Computed values

Formula	Space group	Case	Method	Remark	Result	expt.
CsTiO6I	P312	neutral O vacancy, 27-atom cell	HSE06 hybrid DFT	-	calculated largest spacing between adjacent energy levels near the Fermi level 3.623 eV; calculated electronic gap between occupied and empty levels 3.623 eV	-
CdHg2ZnTe4	P-4m2	neutral vacancy on the Te sublattice (V_Te) (next to 2 Hg and 2 Zn), simulation box of 32 atoms	r2SCAN meta-GGA	-	calculated largest spacing between adjacent energy levels near the Fermi level 0.618 eV; calculated electronic gap between occupied and empty levels 0.618 eV	-
chalcopyrite CuBS2	-	Zn substituting for Cu (Zn_Cu), on 1 of 10 sublattice sites	DFT (PBEsol)	-	calculated largest spacing between adjacent energy levels near the Fermi level 1.513 eV; calculated electronic gap between occupied and empty levels 0.000 eV	CuBS2 (I-42d): optical gap 3.61 eV (at an unstated temperature, by diffuse reflectance, on a powder)
GeSiO4	Cm	B substituting for Ge (B_Ge), x_B = 16.7%	HSE06@PBE	-	calculated largest spacing between adjacent energy levels near the Fermi level 4.576 eV; calculated electronic gap between occupied and empty levels 1.791 eV; M_tot per cell 1 Bohr magnetons; largest atomic spin magnetic moment 0.250 Bohr magnetons	-
Pb4SSeTe2	P2/m	neutral S-on-Te antisite defect (S_Te) (site 2 of 2), simulation box of 32 atoms	GW (G0W0@PBEsol)	-	calculated largest spacing between adjacent energy levels near the Fermi level 0.757 eV; calculated electronic gap between occupied and empty levels 0.757 eV	-
Pb4S3Se	R-3m	-	optB86b-vdW	-	calculated largest spacing between adjacent energy levels near the Fermi level 0.404 eV; calculated electronic gap between occupied and empty levels 0.404 eV	-
ScVP2O8	C2/m	neutral vacancy on the O sublattice (v_O) (site 2 of 3), simulation box of 36 atoms	PBEsol0	-	calculated largest spacing between adjacent energy levels near the Fermi level 3.714 eV; calculated electronic gap between occupied and empty levels 3.714 eV; M_tot per cell 6 Bohr magnetons; largest atomic spin magnetic moment 1.633 Bohr magnetons	-
AlGaN2	P3m1	neutral vacancy on the Ga sublattice (V_Ga) (site 2 of 2), simulation box of 32 atoms	HSE06+D3(BJ)	doubtful	calculated largest spacing between adjacent energy levels near the Fermi level 1.071 eV	-
scheelite-type ScVO4	-	Zn substituting for vanadium (Zn_V), on 1 of 4 sublattice sites	r2SCAN+rVV10	-	calculated largest spacing between adjacent energy levels near the Fermi level 1.442 eV; calculated electronic gap between occupied and empty levels 0.000 eV	undoped ScVO4 (I41/amd): optical gap 3.49 eV (77 K, lowest band of the luminescence excitation spectrum)
LaScO3	P2_1/m	-	vdW-DF-cx	-	calculated largest spacing between adjacent energy levels near the Fermi level 3.868 eV; calculated electronic gap between occupied and empty levels 3.868 eV	LaScO3 (Pnma): band gap 6.0 eV (onset of optical conductivity)
Cd3Se2Te	Fdd2	-	LMBJ	-	calculated largest spacing between adjacent energy levels near the Fermi level 1.746 eV; calculated electronic gap between occupied and empty levels 1.746 eV	-
CaV2O5	Pmmn	-	GW (G0W0@r2SCAN)	doubtful	calculated largest spacing between adjacent energy levels near the Fermi level 2.690 eV	-
LiNbO3-type LiTaO3	-	-	DD-RSH-CAM	-	calculated largest spacing between adjacent energy levels near the Fermi level 6.649 eV; calculated electronic gap between occupied and empty levels 6.649 eV	band gap 4.6 eV
wurtz-kesterite Li2CoSnS4	-	neutral vacancy on the Sn sublattice (V_Sn), simulation box of 32 atoms	r2SCAN0	-	calculated largest spacing between adjacent energy levels near the Fermi level 2.169 eV; calculated electronic gap between occupied and empty levels 2.169 eV; M_tot per cell 16 Bohr magnetons; largest atomic spin magnetic moment 2.733 Bohr magnetons	undoped Li2CoSnS4 (monoclinic, Pc): band gap 2.42 eV
AgCu2PS4	Pmn21	-	TASK	-	calculated largest spacing between adjacent energy levels near the Fermi level 2.205 eV; calculated electronic gap between occupied and empty levels 2.205 eV	-
Ag2HgSiS2Se2	C2	O substituting for S, 1 in 8	HISS	-	calculated largest spacing between adjacent energy levels near the Fermi level 1.662 eV; calculated electronic gap between occupied and empty levels 1.662 eV	-
SnSi5Ge6	P2	-	GFN1-xTB (tight binding)	-	calculated largest spacing between adjacent energy levels near the Fermi level 0.386 eV; calculated electronic gap between occupied and empty levels 0.386 eV	-
SnSi5C6	P-4m2	Ga substituting for Sn (Ga_Sn), on 1 of 4 sublattice sites	BLYP	-	calculated largest spacing between adjacent energy levels near the Fermi level 1.332 eV; calculated electronic gap between occupied and empty levels 0.000 eV	-
Ga4P2AsSb	P222_1	-	DD-r2SCANH	-	calculated largest spacing between adjacent energy levels near the Fermi level 1.321 eV; calculated electronic gap between occupied and empty levels 1.321 eV	-
MgSiO3 post-perovskite	Cmcm	Ni substituting for Mg, 1 in 10	HSE06 hybrid DFT	-	calculated largest spacing between adjacent energy levels near the Fermi level 5.200 eV; calculated electronic gap between occupied and empty levels 5.200 eV; M_tot per cell 2 Bohr magnetons; largest atomic spin magnetic moment 1.698 Bohr magnetons	undoped MgSiO3 (enstatite, Pbca): band gap 8.8 eV (300 K, normal-incidence specular reflectance)
Li2CdSiS4	I-4	In substituting for Si, 1 in 4	AM05	-	calculated largest spacing between adjacent energy levels near the Fermi level 3.006 eV; calculated electronic gap between occupied and empty levels 0.000 eV	undoped Li2CdSiS4 (Pmn21): band gap 3.76 eV
Ag2CdSnSSe3	Cm	-	HSE06 hybrid DFT	-	calculated largest spacing between adjacent energy levels near the Fermi level 0.833 eV; calculated electronic gap between occupied and empty levels 0.833 eV	-
WMoS2Te2	Pmm2	Re substituting for Mo (Re_Mo) (10-fold site), on 1 of 4 sublattice sites	mTASK	-	calculated largest spacing between adjacent energy levels near the Fermi level 0.400 eV; calculated electronic gap between occupied and empty levels 0.000 eV	-
Mg2Zn3Te5	I-4m2	-	HSE06 hybrid DFT	-	calculated largest spacing between adjacent energy levels near the Fermi level 2.430 eV; calculated electronic gap between occupied and empty levels 2.430 eV	-
quartz-type GeO2	-	Ni substituting for Ge (Ni_Ge), x_Ni = 16.7%	AM05+SOC	doubtful	calculated largest spacing between adjacent energy levels near the Fermi level 1.502 eV	undoped GeO2 (hexagonal, quartz type, P3121): band gap 6.6 eV
SiBi4Se7	P-3m1	-	HSE06 hybrid DFT	-	calculated largest spacing between adjacent energy levels near the Fermi level 0.793 eV; calculated electronic gap between occupied and empty levels 0.793 eV	-
CdZn5S6	Cm	neutral vacancy on the Zn sublattice (V_Zn) (site 4 of 5), simulation box of 24 atoms	vdW-DF-C09	doubtful: the moment doesn't fit the electron count, so bands are partly filled on this k-mesh	calculated largest spacing between adjacent energy levels near the Fermi level 1.959 eV; calculated electronic gap between occupied and empty levels 0.000 eV	-
Rb3K2AuBi2	R-3m	neutral Rb-on-Au antisite defect (Rb_Au), simulation box of 32 atoms	GW (G0W0@r2SCAN)	-	calculated largest spacing between adjacent energy levels near the Fermi level 0.721 eV; calculated electronic gap between occupied and empty levels 0.721 eV	-
Cd2Zn3Te5	Cm	neutral H interstitial, 30-atom cell	N12-SX	-	calculated largest spacing between adjacent energy levels near the Fermi level 1.157 eV; calculated electronic gap between occupied and empty levels 1.157 eV; M_tot per cell 1 Bohr magnetons	Cd0.4Zn0.6Te (alloy, zincblende, F-43m): optical gap 1.7 eV (film, direct, thermally evaporated, annealed at 400 C in Ar, UV-VIS-NIR spectroscopy)
In2S3	R-3c	-	BEEF-vdW	-	calculated largest spacing between adjacent energy levels near the Fermi level 0.244 eV; calculated electronic gap between occupied and empty levels 0.244 eV	In2S3 (beta, tetragonal, I41/amd): band gap 2.0 eV (single crystal, optical absorption)
K2TiBr4I2	C2/m	Zr substituting for Ti (Zr_Ti), on 1 of 4 sublattice sites	SOGGA11-X	-	calculated largest spacing between adjacent energy levels near the Fermi level 4.259 eV; calculated electronic gap between occupied and empty levels 4.259 eV	-
BaYCuTe3	Cmcm	-	HSE06 hybrid DFT	-	calculated largest spacing between adjacent energy levels near the Fermi level 1.233 eV; calculated electronic gap between occupied and empty levels 1.233 eV	-